Computed values

r2SCAN predicts that Cs2ZrWN4 (I-4) has a D_calc of 5.74 g/cm^3, an energy relative to competing phases of -40 meV per atom and a cohesive energy of 5.27 eV per atom.

HSE06 gives Tl2MgS2 (P-3m1) a calculated minimum direct band gap of 2.37 eV.

r2SCAN+rVV10 gives AgIn5Po8 (C2) (no spin) a calculated energy band gap of 0.00 eV.

r2SCAN+U gives Cr3V3O10 (P-1, #2) a D_calc of 4.83 g/cm^3 and an energy relative to competing phases of 16 meV per atom.

r2SCAN+U predicts that SrMn2F6 (C2/m, #12) has a total magnetic moment per atom of 0.00 Bohr magnetons per atom.

r2SCAN+rVV10 gives TaSiCl8 (Pm, #6) a volume of 26.7 Å3/atom.

r2SCAN gives LiBeN (P4/nmm, #129) a volume of 7.2 Å3/atom. When LiBeN (P21/c) is measured, the volume is 8.58 Å³/atom (diffraction).

r2SCAN with spin-orbit coupling gives LiTlO (P3m1) a VB-edge spin splitting Δ_v from r2SCAN of 10 meV, a r2SCAN spin splitting at the conduction band minimum of 48 meV, a Rashba parameter at the conduction band minimum (r2SCAN) of 0.75 eV Å, a fraction of the CBM spin texture along a single axis (r2SCAN) of 99 % and a r2SCAN overall share of conduction-band-edge spins along a single axis of 50 %.